{"compound": "AlGa₅InSb₇", "space_group": "No. 8", "method": "HSE06", "computed largest energy gap near the Fermi level [eV]": 0.606, "computed gap between the highest occupied and lowest unoccupied levels [eV]": 0.606}
{"compound": "cubic O₃SrTi", "space_group": "No. 221", "system": "La replacing Sr, 1 out of 8", "expt.": "undoped O3SrTi (perovskite, Pm-3m): band gap 3.3 eV", "method": "PBEsol", "computed largest energy gap near the Fermi level [eV]": 2.029, "computed gap between the highest occupied and lowest unoccupied levels [eV]": 0.000}
{"compound": "Rb₂Te₂Zn", "space_group": "No. 72", "system": "P replacing Te, 1 out of 12", "method": "r²SCAN", "computed largest energy gap near the Fermi level [eV]": 1.645, "computed gap between the highest occupied and lowest unoccupied levels [eV]": 0.772}
{"compound": "hexagonal GaInO₃", "space_group": "No. 194", "system": "Pb replacing In, doped with 16.7% lead", "expt.": "undoped GaInO3 (β-Ga2O3 type, C2/m): band gap 3.3 eV (approximate)", "method": "HSE06", "computed largest energy gap near the Fermi level [eV]": 1.602, "computed gap between the highest occupied and lowest unoccupied levels [eV]": 0.000}
{"compound": "Ba₂O₆TiZr", "space_group": "No. 99", "system": "Sb replacing Ti, 1 out of 4", "expt.": "undoped Ba2O6TiZr (alloy, Pm-3m): band gap 3.3 eV (diffuse reflectance)", "method": "HSE06", "computed largest energy gap near the Fermi level [eV]": 3.071, "computed gap between the highest occupied and lowest unoccupied levels [eV]": 0.981, "net spin magnetic moment per cell [Bohr magnetons]": 1, "largest atomic spin magnetic moment [Bohr magnetons]": 0.794}
{"compound": "tetragonal O₂Zr", "system": "Ga replacing Zr, 1 out of 8", "expt.": "undoped O2Zr (tetragonal, P42/nmc): band gap 5.8 eV", "method": "HSE06", "computed largest energy gap near the Fermi level [eV]": 5.258, "computed gap between the highest occupied and lowest unoccupied levels [eV]": 0.000, "net spin magnetic moment per cell [Bohr magnetons]": 1, "largest atomic spin magnetic moment [Bohr magnetons]": 0.150}
{"compound": "CdS₃Zn₂", "space_group": "No. 160", "method": "M06", "computed largest energy gap near the Fermi level [eV]": 3.242, "computed gap between the highest occupied and lowest unoccupied levels [eV]": 3.242}
{"compound": "δ′-O₃SiSr", "system": "Ge replacing Si (site 1 of 2), 1 out of 8", "method": "HSE06", "computed largest energy gap near the Fermi level [eV]": 6.201, "computed gap between the highest occupied and lowest unoccupied levels [eV]": 6.201}
{"compound": "beta-AgAlO₂", "expt.": "optical gap 2.95 eV (at an unstated temperature, on a powder)", "method": "HISS", "computed largest energy gap near the Fermi level [eV]": 3.249, "computed gap between the highest occupied and lowest unoccupied levels [eV]": 3.249}
{"compound": "InGa3P2As2", "space_group": "P-4m2", "method": "MS0", "computed largest energy gap near the Fermi level [eV]": 1.058, "computed gap between the highest occupied and lowest unoccupied levels [eV]": 1.058}
{"compound": "Cd₅S₄Se₂Zn", "space_group": "No. 8", "system": "neutral vacancy on the Cd sublattice (site 4 of 5), 24-atom supercell", "method": "HSE06", "computed largest energy gap near the Fermi level [eV]": 1.613, "computed gap between the highest occupied and lowest unoccupied levels [eV]": 0.000, "largest atomic spin magnetic moment [Bohr magnetons]": 0.334}
{"compound": "InGa5P2As4", "space_group": "Pmm2", "system": "neutral Ga-on-As antisite (site 3 of 4), 24-atom cell", "method": "HSE06", "computed largest energy gap near the Fermi level [eV]": 0.255, "computed gap between the highest occupied and lowest unoccupied levels [eV]": 0.000}
{"compound": "Br₃Cu₂Rb", "space_group": "No. 63", "system": "S replacing Br (4-fold site), 1 out of 12", "method": "r2SCAN+D3(BJ)", "computed largest energy gap near the Fermi level [eV]": 1.870, "computed gap between the highest occupied and lowest unoccupied levels [eV]": 0.254}
{"compound": "PtS₆Se₂Sn₃", "space_group": "No. 156", "method": "r²SCAN", "computed largest energy gap near the Fermi level [eV]": 0.548, "computed gap between the highest occupied and lowest unoccupied levels [eV]": 0.548}
{"compound": "Hf₂SSe₅Sn", "space_group": "No. 8", "system": "P replacing Se (site 3 of 3), 1 out of 30", "method": "HSE06+D3(BJ)", "computed largest energy gap near the Fermi level [eV]": 0.587, "computed gap between the highest occupied and lowest unoccupied levels [eV]": 0.000}
{"compound": "HfPt₂S₆", "space_group": "No. 148", "method": "HSE06+D3(BJ)", "computed largest energy gap near the Fermi level [eV]": 2.191, "computed gap between the highest occupied and lowest unoccupied levels [eV]": 2.191}
{"compound": "F₅GaTi", "space_group": "No. 15", "method": "HSEsol", "computed largest energy gap near the Fermi level [eV]": 2.899, "computed gap between the highest occupied and lowest unoccupied levels [eV]": 2.899}
{"compound": "Al₆C₃N₂", "space_group": "No. 166", "method": "r2SCANh", "computed largest energy gap near the Fermi level [eV]": 0.502, "computed gap between the highest occupied and lowest unoccupied levels [eV]": 0.502}
{"compound": "Ba3V2O8", "space_group": "R-3m", "system": "Ca substituting for Ba (6-fold site), 8.33% Ca", "expt.": "undoped Ba3V2O8 (R-3m): band gap 3.8 eV (powder, diffuse reflectance)", "method": "HSE06", "computed largest energy gap near the Fermi level [eV]": 5.421, "computed gap between the highest occupied and lowest unoccupied levels [eV]": 5.421}
{"compound": "Al₂F₂K₂O₃", "space_group": "No. 12", "method": "DD-RSH-CAM", "computed largest energy gap near the Fermi level [eV]": 9.010, "computed gap between the highest occupied and lowest unoccupied levels [eV]": 9.010}
{"compound": "AlGa₂Sb₃", "space_group": "No. 36", "method": "mBEEF", "computed largest energy gap near the Fermi level [eV]": 0.723, "computed gap between the highest occupied and lowest unoccupied levels [eV]": 0.723}
{"compound": "Cd₅S₂Se₃", "space_group": "No. 8", "system": "Mg replacing Cd (site 4 of 5), 1 out of 15", "method": "PBE0", "computed largest energy gap near the Fermi level [eV]": 2.318, "computed gap between the highest occupied and lowest unoccupied levels [eV]": 2.318}
{"compound": "As₂CdCs₂Sr", "space_group": "No. 115", "method": "HSE06", "computed largest energy gap near the Fermi level [eV]": 1.221, "computed gap between the highest occupied and lowest unoccupied levels [eV]": 1.221}
{"compound": "chalcopyrite CdGeP₂", "space_group": "No. 122", "system": "N replacing P, 1 out of 16", "expt.": "CdGeP2 (chalcopyrite, I-42d): band gap 1.72 eV (300 K, direct, undoped)", "method": "DD-RSH-CAM", "computed largest energy gap near the Fermi level [eV]": 1.296, "computed gap between the highest occupied and lowest unoccupied levels [eV]": 1.296}